formula; symmetry; system; theory; remark; result; measured
ScGaAl2N4; Pm; -; PET-MAD-S 1.6 (machine-learned potential); -; volume 11.6 Å³ per atom; -
AgMnAlTe3; Cm, No. 8; -; HSE; not the ground state; mean distance from the Mn site to its 4 nearest neighbours 2.758 Å; -
L12 Pt3Ag; Pm-3m, No. 221; ε_[001] = -1.6%, uniaxial; GGA-PBEsol; without LO-TO splitting; top optical phonon 209 cm⁻¹; -
YBrCl2; P1, No. 1; -; rVV10; -; volume 31.6 Å³ per atom; -
K2ZnGeCl6; R3, No. 146; (10-10)-plane biaxial strain: -1.5%; HSE; -; volume 33.6 Å³ per atom; -
CdZnI3Br; P1; -; HSE06+D3(BJ); -; mean electron mass 0.33 electron masses; -
NiAu5; Cmmm, No. 65; -; SevenNet-l3i5 (machine-learned potential); -; energy of formation 0.09 eV per atom; -
AgCuZnAl; F-43m, No. 216; -; LDA; -; "density of states within about 0.2 eV of the Fermi level 0.174 states/eV per atom; mean Fermi velocity 14.67 10⁵ m/s"; -
Zn2Al; Cmmm; -; HSE; -; lowest optical phonon at the zone centre (negative if imaginary) 85.97 cm⁻¹; -
Rb4Au4Se2TeS; Imm2, No. 44; under 2 GPa pressure; revTPSS; -; calculated smallest direct gap 2.214 eV; -
CaZn4; I4/mmm, No. 139; -; r²SCAN; -; volume 18.5 Å³ per atom; -
β-dialuminium titanium pentaoxide; -; -; r²SCAN; -; "lowest optical phonon at the zone centre (negative if imaginary) 166.7 cm⁻¹; mean lattice thermal conductivity at 300 K 12.87 W/(m K); mean lattice thermal conductivity at 300 K with a single isotope of each element 12.90 W/(m K)"; thermal conductivity 2 W/(m K)
CaC4S4; I41/amd; -; r2SCAN+D3(BJ); doubtful; hole mass (harmonic mean over directions) 1.798 m_e; -
V2TaSn; Cmcm; -0.75% biaxial strain in the (001) plane; GGA-PBEsol; -; lowest optical phonon at the zone centre (negative if imaginary) 88.06 cm⁻¹; -
ordered Pt3Si0.5Ge1.5; C2/m, No. 12; +1.6% [100] uniaxial strain, lateral dimensions fixed; r²SCAN; -; "density of states within about 0.2 eV of the Fermi level 0.361 states/eV per atom; energy relative to the unstrained cell 3.385 meV/atom; uniaxial stress, positive in tension 4.141 GPa"; -
LaIr2P2; I4/mmm, No. 139; under 6 GPa pressure; vdW-DF2; -; density of states within about 0.2 eV of the Fermi level 0.575 states/eV per atom; -
WNbAl10; P312, No. 149; -; PBEsol+DMFT; -; "largest lasting moment of a d shell in the paramagnet 0.163 μB; largest instantaneous moment of a d shell 1.752 μB; mass enhancement of the quasiparticles 1.041"; -
Cs2WO2S2; C2/c, No. 15; (001)-plane biaxial strain: -0.75%; r²SCAN; -; "energy relative to the unstrained cell 0.325 meV/atom; mean in-plane stress, positive in tension -0.239 GPa"; -
MgCdZn3S5; R3m, No. 160; ε_[1-100] = +2%, uniaxial; r2SCANh; -; calculated band gap 2.85 eV; -
MnPdNi2; P4/mmm, No. 123; -; r²SCAN; without LO-TO splitting; top optical phonon 268 cm⁻¹; -
BSF; R3m, No. 160; using the BSeF cell parameters; HSE06+D3(BJ); -; calculated smallest direct gap 5.258 eV; -
Y3Ag4InO8; R-3m, No. 166; -; r²SCAN; doubtful; hole mass (harmonic mean over directions) 3.218 m_e; -
alpha-titanium; -; ε_[0001] = -1%, uniaxial; r²SCAN; -; volume 17.2 Å³ per atom; unstrained Ti (P63/mmc): volume 17.64 Å³/atom (diffraction)
ScBiSbInO6; R3; at 8 GPa; r²SCAN; -; "lowest optical phonon at the zone centre (negative if imaginary) 98.30 cm⁻¹; mean electronic relative permittivity 5.430; long-wavelength refractive index (mean over directions) 2.330; birefringence (extraordinary less ordinary index) -0.108"; -